- clinopyroxene CrLiGe2O6 in No. 14: r2SCAN+U cell volume per atom 10.8 Å3/atom; vs experiment: volume = 10.79 Å³/atom (295 K, diffraction)
- L12 LuPt3 in Pm-3m: RPBE total magnetic moment per atom 0.00 μ_B/atom
- copper aluminate spinel: vdW-DF3-opt2 total magnetic moment per atom 0.14 μ_B/atom
- γ-CuI in F-43m: SCAN longitudinal wave velocity vl 3.34 km s⁻¹, transverse sound speed cT 1.68 km s⁻¹, Debye temperature 185 K; vs experiment: longitudinal speed of sound = 2.797 km/s (zincblende, single crystal, 300 K, Hill average of single-crystal constants, ultrasonic pulse), Debye temperature = 181 K (zincblende)
- CdHgSBr in No. 65: r2SCAN0 formation energy from the elements -0.38 eV per atom
- trippkeite copper(II) metaarsenite: vdW-DF3-opt2 shear modulus (isotropic average) 11.9 GPa, E (polycrystalline average) 32.1 GPa, Poisson's ratio (polycrystalline average) 0.343, C11 33.8 GPa, C12 29.2 GPa, C13 18.6 GPa
- Bi2Ge3O9 in No. 176: AM05 theoretical lowest direct bandgap 3.14 eV
- orthorhombic iodine in No. 64: BEEF-vdW cell volume per atom 50.0 Å3/atom; vs experiment: volume = 41.15 Å³/atom (100 K, diffraction)